Crystal  Space group  System  Functional  Remark  Result  lab value
MoSSe  P-6m2  -  r2SCAN+rVV10  -  calculated direct band gap 0.863 eV  -
SnGeSiSe6  P2, #3  -0.8% biaxial strain in the (100) plane  PBEsol+D3(BJ)  doubtful: the gap is so narrow that the bands may be inverted  reciprocal of the direction-averaged inverse hole effective mass 0.996 mₑ  -
SrAl2SnO6  P4/mmm, #123  -  DFT (LDA)  doubtful: it includes the strain energy of another functional's geometry  heat of formation -2.62 eV/atom  -
NiClI  R3m, #160  -  PBE+D3(BJ)  -  lowest zone-centre optic mode frequency (negative when imaginary) 110.4 cm⁻¹  -
MgCd2SSe2  Imm2, #44  -2.4% biaxial strain in the (001) plane  PET-OMAD-S (machine-learned potential)  -  mean atomic volume 25.8 Å3/atom  -
GeSiN2O  Cc  -  optB88-vdW  -  calculated E_gap 3.86 eV  -
Ga6P5As  P3m1, #156  +2.25% shear strain between [0001] and [1-100]  DFT (r2SCAN)  -  E_strained − E_unstrained 1.474 meV per atom; shearing stress 1.015 GPa  -
2H-SnS2  P-3m1  -3% uniaxial strain along [11-20], other dimensions held  PBE+D3(BJ)  -  average nearest-neighbor distance 2.558 Å; smallest first-neighbour distance of tin 2.558 Å; longest center-to-vertex distance in the Sn coordination polyhedron 2.590 Å  -
Na2S (disodium sulfide)  P63/mmc, #194  at 2 GPa  DFT (r2SCAN)  -  calculated direct band gap 2.564 eV  -
SiC (silicon carbide)  P63/mmc, #194  -  DFT (r2SCAN)  -  mean atomic volume 8.3 Å3/atom  SiC (51-layer polytype, R3m): volume = 10.34 Å³/atom (diffraction)
CdHg5S6  P1, #1  -  GLLB-SC  -  reciprocal of the direction-averaged inverse hole effective mass 1.487 mₑ  -
PdPt2  P-3m1, #164  -  revPBE  -  density of states within about 0.2 eV of the Fermi energy 1.925 states/eV per atom; mean Fermi velocity ⟨vF⟩ 3.276 10⁵ m/s  -